DFT results

hybrid DFT (HSE06) gives W2Ru5Cu (Amm2) a lowest optical phonon frequency at Γ (imaginary shown as negative) of 92.82 cm-1. r2SCAN+D3(BJ) gives Bi2OS2 (P4/nmm, No. 129) a V/N of 22 Å^3/atom. DFT (PBEsol) gives AgCdS4TlZn (Aem2, No. 39) (remark: doubtful: the gap is so narrow that the bands may be inverted) a directionally averaged hole effective mass (harmonic mean) of 0.128 mₑ. DFT (LDA) gives Al5B2N8Sc (P3m1, No. 156) (remark: doubtful: it includes the strain energy of another functional's geometry) a ΔE_f of -1.4 eV/atom. hybrid DFT (HSE06) gives Ni2GeO4 (Fd-3m) (-3% uniaxial strain along [110]) a largest atomic spin magnetic moment of 1.709 Bohr magnetons, a strain energy of 7.354 meV atom⁻¹ and an axial stress under uniaxial loading (tensile positive) of -7.790 GPa. Experimentally, unstrained Ni2GeO4 (spinel, Fd-3m) has an ordered moment of 2.2 μB (for Ni, neutron diffraction). DFT (PBEsol) gives GeSn3W2 (Cm, No. 8) a V/N of 18 Å^3/atom. hybrid DFT (HSE06) predicts that Al6InSb7 (R3, No. 146) has a calculated energy gap of 1.8 eV. PBEsol+SOC predicts that manganese aluminum (Pm-3m, No. 221) (uniaxial ε_[111] = +1.5%, ε_⊥ = 0) has a total magnetic moment per atom of 0.9 μ_B/atom. DFT (PBEsol) predicts that VRh (Cmmm) (-2.25% uniaxial strain along [010]) has a V/N of 13 Å^3/atom. As measured, unstrained VRh (P4/mmm) has a volume of 13.58 Å³/atom (diffraction). DFT (PBEsol) gives Pb3Si5Y4 (C2, No. 5) a calculated energy gap of 0.0 eV. r2SCAN+rVV10 predicts that CoFe6IrTi8 (I4/mmm, No. 139) (remark: doubtful) has a ΔE_f of -0.4 eV/atom. PBE0 predicts that InGa4PAs4 (R3m) has a calculated direct band gap of 1.522 eV.